Computed values

cristobalite-like BPO4 was studied in LDA, where its calculated smallest direct gap equals 7.692 eV.

TiH2 [P42/mnm] was studied in rSCAN, where its density of states within about 0.2 eV of the Fermi level equals 0.301 states/eV per atom.

Within PBEsol, antifluorite Li2S [Fm-3m] (-3% uniaxial strain along [111]) is found to have an energy relative to the unstrained cell of 3.850 meV/atom and a uniaxial stress, positive in tension of -2.551 GPa.

Within PET-OMAD-S (machine-learned potential), rock-salt YS [Fm-3m, no. 225] is found to have a shear modulus (Hill average) of 40.73 GPa, a Young's modulus (Hill average) of 107.1 GPa, an elastic constant C11 of 244.8 GPa, an elastic constant C12 of 21.95 GPa, an elastic constant C44 of 17.50 GPa and a Poisson's ratio (Hill average) of 0.315. Measurements on it find a shear modulus of 48.9 GPa (from the elastic constants, on a single crystal), a Young's modulus of 125.5 GPa (single crystal, isotropic average of ultrasonic single-crystal elastic constants), a C11 of 250 GPa, a C12 of 20 GPa, a C44 of 30 GPa and a Poisson's ratio of 0.284 (single crystal, isotropic average of ultrasonic single-crystal elastic constants).